compound	space group	system	theory	remark	result	experimental value
cubic aluminum fluoride	-	-	LDA+SOC	doubtful: it includes the strain energy of another functional's geometry	E_form -3.82 eV/atom	AlF3 (R-3c): formation enthalpy = -1505 kJ/mol (298 K)
zirconium titanate	P-4m2	8 GPa	PBEsol	-	calculated band-gap energy 2.43 eV	ZrTiO4 (alloy, Pbcn) at ambient pressure: band gap = 3.65 eV (diffuse reflectance at room temperature)
Cd1 N2 Tl1 Y1	Pmm2	-	PBE	-	N(E) within ~0.2 eV of E_F 0.043 states/eV per atom	-
Al2 In1 N3	P3m1	+3% strain along [11-20], no Poisson relaxation	GLLB-SC	-	calculated band-gap energy 2.12 eV	-
Mo2 Si3 Zr3	P63/mcm	-	MACE-MPA-0 (machine-learned potential)	-	incompressibility 173 GPa	-
β-Si3N4	P63/m	+1.5% uniaxial strain along [11-20]	GFN1-xTB (tight binding)	-	volume 11.4 Å³ per atom	unstrained Si3N4 (P63/m): volume = 10.39 Å³/atom (200 K, diffraction)
Fe1 Pt3	P4/mmm	biaxially strained by +2.4% in the (001) plane	PBE	-	volume 15.1 Å³ per atom	unstrained Fe1 Pt3 (Pm-3m): volume = 14.42 Å³/atom (diffraction)
Ga3 In1 Se4	P3m1	-	optB88-vdW	-	effective mass of electrons 0.10 mₑ	-
C49-titanium disilicide	-	biaxially strained by -0.75% in the (001) plane	PET-OMat-S (machine-learned potential)	-	volume 14.2 Å³ per atom	unstrained TiSi2 (Fddd): volume = 14.14 Å³/atom (diffraction)
Cs3 F7 Ti1	P4/mbm	-	PBE	-	volume 21.7 Å³ per atom	volume = 20.60 Å³/atom (diffraction)
molybdenum phosphide	P-6m2	biaxially strained by +1.2% in the (0001) plane	r2SCAN	-	N(E) within ~0.2 eV of E_F 0.388 states/eV per atom; average electron speed at the Fermi level 6.234 10⁵ m/s	-
Cd2 Te3 Zn1	I-4m2	-	PBEsol	-	unit-cell parameter a 4.481 Å; length of lattice vector c 19.15 Å; crystallographic density D_x 5.814 g/cc; mean nearest-neighbor separation 2.727 Å	-
SrRuO3	I4/mcm	-1.2% biaxial strain in the (001) plane	PBE	-	strain perpendicular to the (001) plane 1.021 %	-
O6 Pb1 Ru1 Sr2	I4/m	-	PBEsol	-	total density of states (TDOS) at E_F 0.237 states/eV per atom; spin polarization near E_F -56.67 %; maximum local spin moment 1.629 μB	-
Ga1 Mn3	Pm-3n	-	PW91	not the ground state; doubtful	net magnetization 0.24 μB per atom	Ga1 Mn3 (tetragonal D0_22, I4/mmm): saturation moment per atom = 0.25 μB (approximate value)
Ba1 Hf1 O7 Sn2	Imma	-	PBEsol	-	direction-averaged hole mass m_h (harmonic mean) 1.034 mₑ	-
IrMoO4	Cmmm	at 5 GPa	PET-OMat-S (machine-learned potential)	not the ground state	volume 11.2 Å³ per atom	-
Pt3NiGe2Si2	Pm	-	PET-OMat-S (machine-learned potential)	-	G_Hill 52.00 GPa; aggregate Young's modulus Y (VRH) 139.8 GPa; ν (Hill average) 0.344; polycrystalline longitudinal sound velocity 4.373 km s⁻¹; transverse sound velocity v_t of the polycrystalline aggregate 2.132 km s⁻¹; θ_D from elastic constants 287.0 K	-
HfZr2N3	Cmcm	-1% biaxial strain in the (001) plane	PET-OMAD-S (machine-learned potential)	-	E_strained − E_unstrained 4.714 meV atom⁻¹; average in-plane stress (tensile positive) -6.650 GPa	-
B3 In1 N4	Imm2	-	PET-OMat-S+D3(BJ) (machine-learned potential)	without LO-TO splitting	maximum zone-center phonon frequency (no LO-TO splitting) 1612 cm-1	-
C1 S1 Zn3	R32	-	rev-vdW-DF2	-	volume 16.0 Å³ per atom	-
Ga1 N2 Sc1	P-3m1	-	MACE-MPA-0 (machine-learned potential)	-	volume 10.6 Å³ per atom	-
Ag2 Bi1 Sn1	P-6m2	-	LDA	-	N(E) within ~0.2 eV of E_F 0.383 states/eV per atom; average electron speed at the Fermi level 10.50 10⁵ m/s	-
ZrWAg2S4	P3m1	at 1.5 GPa	LDA (VWN)	-	calculated band-gap energy 0.00 eV	-